compound; space group; system; theory; result; experiment
Ti3GeO8(110) slab; C222, no. 21; -; r2SCAN; surface energy 1.02 J/m2; -
InGeTe3; R-3; (0001) surface; r2SCAN+rVV10; ionization potential 5.53 eV; -
thortveitite-type Ca2As2O7; C2/m, no. 12; -; HSE06, of the electrons alone, at long wavelengths; "birefringence 0.035; refractive index 1.658"; -
D03 GaFe3(211) slab; -; -; r2SCAN; surface energy 2.03 J/m2; -
PdSe2; C2/c, no. 15; -; Boltzmann equation in r2SCAN; "share of the lattice thermal conductivity that is tunnelling between modes at 300 K by the Boltzmann equation in r2SCAN 0.72 %; ratio of the best direction's lattice thermal conductivity to the worst's at 300 K by the Boltzmann equation in r2SCAN 2.33; lattice thermal conductivity in its worst direction at 300 K by the Boltzmann equation in r2SCAN 4.92 W/(m K); mean width of the phonons, as a share of their frequency, at 300 K by the Boltzmann equation in r2SCAN 0.63 %; mean lattice thermal conductivity in r2SCAN at 300 K 8.26 W/(m K)"; PdSe2 (Pbca): thermal conductivity 9.4 W/(m K) (nanostructure, 9.6 nm, in the basal plane, 295 K, suspended thermal bridge)
V4Zn3NaO12; R-3, no. 148; -; Meep, on r2SCAN+U with the gap of HSE06; "wire-grid extinction ratio at 365 nm 7.5 dB; wire-grid transmittance at 365 nm 84 %"; -
Co5Fe4(301) slab; I4/mmm, no. 139; -; r2SCAN; surface energy 2.60 J/m2; -
AuRb2I4; P4/mmm, no. 123; -; Boltzmann equation in r2SCAN; mean width of the phonons, as a share of their frequency, in r2SCAN at 300 K 13.7 %; -